Computed values

When AlGa₂In₂As₅ (No. 160) is calculated with DFT (PBEsol), the bulk modulus B is 63 GPa.

We ran optPBE-vdW on RhVNb₂ (No. 123) and found that its mean density of states in a window of roughly ±0.2 eV centred on EF is 0.912 states/eV per atom and its ⟨vF⟩ is 2.827 10⁵ m/s.

When AlZnSbTe (No. 160) is calculated with DFT (r2SCAN), the wavenumber of the lowest-lying optical phonon at the Brillouin zone centre (negative if imaginary) is 48.39 1/cm, the average ε∞ is 9.059 and the directionally averaged long-wavelength refractive index is 3.010.

We ran DFT (PBEsol) on RbCsS (No. 131) and found that its bulk modulus B is 16 GPa.

When Bi₅SbWO₁₂ (No. 1) (+4.5% isotropic strain within the (010) plane) is calculated with DFT (PBEsol), the static relative permittivity is 48.3.

We ran r²SCAN+rVV10 on K2MnCl5Br (I4mm) and found that its maximum site-projected spin moment is 3.025 μB.

When AuK₄Br₂Cl (No. 10) is calculated with revTPSS, the formation energy from the elements is -1.41 eV atom⁻¹.

When AsP3 (R3) is calculated with DFT (PBEsol), the theoretical minimum vertical band gap is 1.133 eV.

When Ca6ZrSe8 (Fm-3m) (-0.75% biaxial strain in the (001) plane) is calculated with hybrid DFT (HSE06), the theoretical band gap is 2.54 eV.

When uzonite (tetraarsenic pentasulfide) is calculated with r²SCAN+D3(BJ), the V/N is 25.2 Å³ per atom. In the lab, As4S5 (P21/m) shows a volume of 25.17 Å³/atom (diffraction).

We ran HSE12s on SnAgPdZr (No. 216) and found that its theoretical band gap is 0.00 eV.

When Cd₃Mg₂S₅ (No. 160) (+0.75% isotropic strain within the (0001) plane) is calculated with DFT (r2SCAN), the static relative permittivity is 7.9.

We ran HISS on Mg₃Sr₂O₅ (No. 71) (under uniaxial strain of +1.6% in the [001] direction) and found that its V/N is 12.8 Å³ per atom.

When Ga₃AuPt₂Mg₃ (No. 189) is calculated with PET-MAD-S 1.6 (machine-learned potential) (remark: doubtful: it relaxed to a cell whose proportions differ from the given one's by over 8%), the V/N is 17.4 Å³ per atom.

When ZnBe₃RbPAs₂ (No. 25) is calculated with PBEsol+D3(BJ)+U, the directionally averaged hole effective mass (harmonic mean) is 0.247 m_e.

We ran DFT (r2SCAN) on SrGe₄Se₂S₃ (No. 71) and found that its formation energy from the elements is -0.53 eV atom⁻¹.

We ran hybrid DFT (HSE06) on SnPdTi (No. 216) (in the HfPdSn lattice) and found that its theoretical band gap is 0.69 eV.

We ran rVV10 on LaY5Cl6 (Cm) and found that its mean density of states in a window of roughly ±0.4 eV centred on EF is 1.024 states/eV per atom, its Hill-averaged shear modulus GH is 11.96 GPa, its polycrystalline Young's modulus (Hill) is 31.40 GPa, its highest Gamma-point phonon wavenumber of the calculated cell is 267.0 1/cm, its E_mix (ref. YCl and LaCl, both R-3m) is 1.736 meV per atom and its Poisson's ratio from the Hill-averaged bulk and shear moduli is 0.313.

When Cd₂PbRb₂Se₄ (No. 12) (under uniaxial strain of +3% in the [010] direction) is calculated with WC, the V/N is 30.3 Å³ per atom.

We ran DFT (r2SCAN) on Co₂La₂O₃S₂ (No. 139) (remark: not the ground state) and found that its net magnetic moment μ is 0.67 μB/atom.

We ran PET-OMAD-S (machine-learned potential) on Al₃PtRu₂ (No. 65) (under 3 GPa pressure) (remark: without LO-TO splitting) and found that its maximum zone-center phonon frequency (no LO-TO splitting) is 358 1/cm.

When W₂V (No. 139) is calculated with PBEsol+DMFT, the max. long-lived d moment (PM state) is 0.095 μB, the largest instantaneous d-shell magnetic moment is 1.780 μB and the quasi-particle mass in units of the bare band mass is 1.078.

We ran PET-OMat-S (machine-learned potential) on Nb2AlN (P63/mmc) and found that its elastic stiffness c44 is 136.0 GPa, its Poisson's ratio from the Hill-averaged bulk and shear moduli is 0.310, its polycrystalline longitudinal elastic wave velocity vl is 6.612 km s⁻¹, its transverse wave speed cT in a polycrystalline solid is 3.467 km s⁻¹ and its Debye temperature ΘD from the average sound velocity is 476.1 K.

When chalcopyrite lithium indium ditelluride (+2.4% (110) biaxial strain, out-of-plane dimension fixed) is calculated with r²SCAN+D3(BJ), the E(ε) − E(0) is 7.391 meV per atom and the average in-plane stress (tensile positive) is 1.443 GPa.

When ZnCuYCa (No. 216) is calculated with r²SCAN+rVV10, the theoretical band gap is 0.00 eV.

We ran PET-OMat-S (machine-learned potential) on PbCo₄Mn₃ (No. 139) and found that its Hill-averaged shear modulus GH is 78.61 GPa, its polycrystalline Young's modulus (Hill) is 204.1 GPa, its elastic stiffness c11 is 284.1 GPa, its elastic stiffness c12 is 80.77 GPa, its elastic stiffness c13 is 135.0 GPa and its elastic stiffness c33 is 246.4 GPa.

We ran rev-vdW-DF2 on B11 AuTi (remark: without LO-TO splitting) and found that its maximum zone-center phonon frequency (no LO-TO splitting) is 287 1/cm.

We ran DFT (PBEsol) on Ga₅PAs₄ (No. 119) (-1.6% isotropic strain within the (001) plane) and found that its E(ε) − E(0) is 4.379 meV per atom and its average in-plane stress (tensile positive) is -2.024 GPa.

We ran hybrid DFT (HSE06) on Pb3GeS4 (Amm2) and found that its theoretical band gap is 1.51 eV.

When InCo₂Sc (No. 65) is calculated with PBEsol+DMFT, the max. long-lived d moment (PM state) is 0.119 μB, the largest instantaneous d-shell magnetic moment is 1.397 μB and the quasi-particle mass in units of the bare band mass is 1.360.

When Hf3SSe5 (P3m1) (at 2 GPa) is calculated with HSE06+D3(BJ), the theoretical band gap is 0.99 eV.

When Rh7Co (Fm-3m) is calculated with DFT (r2SCAN) (remark: not the ground state), the cell length a is 7.560 Å, the ρ_calc is 11.98 g cm⁻³ and the mean NN distance is 2.673 Å.